First-principles data

Calculations on Rb(H2SeO3)(HSeO3) [No. 19] with r2SCANh yield an E_f of -1.09 eV atom⁻¹.
Calculations on MoPt [No. 51] with MS2 yield an E_f of -0.38 eV atom⁻¹.
With PBE+D3, we obtain for MnGeP2 chalcopyrite (remark: D3 may have made this false) an E_f of -0.13 eV atom⁻¹.
With r2SCAN0, we obtain for Cs2ZnGe3Se8 [No. 19] an E_f of -0.83 eV atom⁻¹.
Calculations on colquiriite LiCaAlF6 with BEEF-vdW yield an E_f of -3.72 eV atom⁻¹.
Calculations on TiAu2 [No. 139] with BLYP yield an E_f of -0.45 eV atom⁻¹.
Calculations on AlB2-type ZrB2 with rev-vdW-DF2 yield an E_f of -1.05 eV atom⁻¹. As measured, it has a formation enthalpy of -76.7 kcal/mol, or -1.11 eV/atom (reference value adopted for thermochemical estimates).
With DFT (LDA), we obtain for CsLiSO4 [No. 62] an E_f of -2.21 eV atom⁻¹.
With MS2, we obtain for Ta3N5 [No. 63] an E_f of -1.04 eV atom⁻¹. When it is measured, the formation enthalpy is -849.8 kJ/mol (powder, high-temperature oxide melt drop solution calorimetry).
Calculations on ZrIrSn [No. 190] with MACE-MPA-0 (a learned potential that was trained on PBE), at its own relaxed structure and not DFT's yield an E_f of -0.75 eV atom⁻¹.
Calculations on Ni3Sn4 [No. 12] with DFT-PBE yield an E_f of -0.22 eV atom⁻¹. In the lab, Ni3Sn4 (C2/m) shows a formation enthalpy of -177.3 kJ/mol.
Calculations on filled skutterudite LaRu4P12 with AM05 yield an E_f of -0.78 eV atom⁻¹.
Calculations on alpha-CaB4O7 with revTPSS yield an E_f of -2.61 eV atom⁻¹. In experiments on it, the formation enthalpy is -798.8 kcal/mol, or -2.887 eV/atom (single crystal, 298 K).
With DFT-HSE06, we obtain for Ba2ZrS4 [I4/mmm] an E_f of -2.12 eV atom⁻¹.
Calculations on NaLuS2 [No. 166] with DFT-HSE06 yield an E_f of -2.01 eV atom⁻¹.
With revPBE+D3, we obtain for orthorhombic BaBr2 [No. 62] an E_f of -2.32 eV atom⁻¹. Experimentally, BaBr2 (Pnma) has a formation enthalpy of -757.3 kJ/mol (298 K).